First-principles data

Li16Ta2N8O (R-3) | GGA-PBE | E_f: -0.95 eV/atom
Pb₂TiSnO₆ (Fm3̄m, no. 225) | GGA-PBE | computed min. direct gap: 2.635 eV
TaWAl10 (P312), +2.4% uniaxial strain along [11-20], other dimensions held | r²SCAN | computed E_gap: 0.00 eV
InAl₃ (Cmmm, no. 65) | PET-OMat-S (machine-learned potential) (remark: doubtful: it relaxed to a cell whose proportions differ from the given one's by over 8%) | shear modulus (VRH average): 20.55 GPa | Young's modulus E in the Hill approximation: 55.27 GPa | Poisson's ratio (Voigt–Reuss–Hill average): 0.344 | longitudinal wave velocity of the polycrystalline aggregate: 4.537 km/s | vt (polycrystal): 2.210 km/s | elastic Debye temperature θD: 275.5 K
Al₂NP (P3m1, no. 156) | GGA-PBEsol | E_f: -0.69 eV/atom
ZrMnSn2 (Pmm2), spins alternating (001) planes | GGA-PBEsol | computed E_gap: 0.00 eV
BiSbI₆ (R3, no. 146) | PBE+D3(BJ) | cell parameter a: 7.458 Å | c: 20.56 Å | calculated density: 5.495 g cm⁻³ | mean nearest-neighbour distance: 3.041 Å
Cu₂ZnSnS₃Se (P1, no. 1), +3.6% [010] uniaxial strain | r²SCAN | cell parameter a: 5.405 Å | cell length b: 5.685 Å | c: 6.676 Å | calculated density: 4.860 g cm⁻³ | mean nearest-neighbour distance: 2.344 Å | shortest bond length from Zn to its first coordination sphere: 2.344 Å
In₂AsSb (P4mm, no. 99), starting from the P4mm structure | SevenNet-l3i5 (machine-learned potential) | E_f: 0.00 eV/atom
Ta2HfNbV2C4 (Pm) | GGA-PBE | E_f: -0.59 eV/atom
SnSiO₄ (Cmmm, no. 65), (010) biaxial strain, ε = +2% | GGA-PBE | d_max from Si to its first coordination shell: 1.902 Å | strain component in the direction normal to (010): -0.409 %
SrRu₂TiO₆ (P4/mmm, no. 123) | CHGNet 0.3.0 (machine-learned potential) | stiffness matrix element C11: 344.0 GPa | stiffness matrix element C12: 146.3 GPa | stiffness matrix element C13: 159.5 GPa | stiffness matrix element C33: 480.2 GPa | stiffness matrix element C44: -72.72 GPa
WMoTe₄ (P6̄m2, no. 187) | rev-vdW-DF2 | stiffness matrix element C33: 46.53 GPa | stiffness matrix element C44: 20.77 GPa | Poisson's ratio (Voigt–Reuss–Hill average): 0.185
B2 TiAl (Pm3̄m, no. 221) | GGA-PBE | average volume per atom: 16.3 Å³ per atom
KLaCrO₄ (Cmmm, no. 65), ferromagnetic (001) planes stacked antiferromagnetically | GGA-PBEsol | largest single-site spin moment (m_max): 1.895 μ_B
rhombohedral LaGaO3 (R-3c) | DFT-LDA | computed min. direct gap: 4.125 eV [experiment: LaGaO3 (orthorhombic perovskite, Pnma): band gap = 4.4 eV]
MgMn₂O₄ (Fd3̄m, no. 227) | DFT-LDA | E_f: -2.22 eV/atom
ZrSiO4 (P2) | r²SCAN | average of the 4 shortest interatomic distances from the Zr site: 1.953 Å
Sc₃Al₂InN₆ (C2/m, no. 12) | GGA-PBEsol | cell parameter a: 9.817 Å | cell length b: 4.383 Å | c: 6.212 Å | calculated density: 5.082 g cm⁻³ | mean nearest-neighbour distance: 2.106 Å | β angle of the conventional unit cell: 108.6 °
CdSnBr₄ (C2/m, no. 12) | DFT-LDA | electron effective mass m*: 0.40 m0
Sn4S2SeTe (Cmmm) | GGA-PBEsol | E_f: -0.37 eV/atom
NbWO₄ (Pmn2₁, no. 31), (001) biaxial strain, ε = +1.2% | GGA-PBE | cell parameter a: 2.833 Å | cell length b: 10.12 Å | c: 4.919 Å | calculated density: 8.023 g cm⁻³ | mean nearest-neighbour distance: 2.005 Å | shortest bond length from O to its first coordination sphere: 1.980 Å
Rb₂Ca₂AsSb (P4mm, no. 99), (001) biaxial strain, ε = +1.5% | HSE06@PBE | computed E_gap: 2.07 eV
SiO₂ (I4/mmm, no. 139) | non-SCC DFTB (tight binding) | average volume per atom: 16.7 Å³ per atom [experiment: SiO2 (P3121): volume = 12.56 Å³/atom (diffraction)]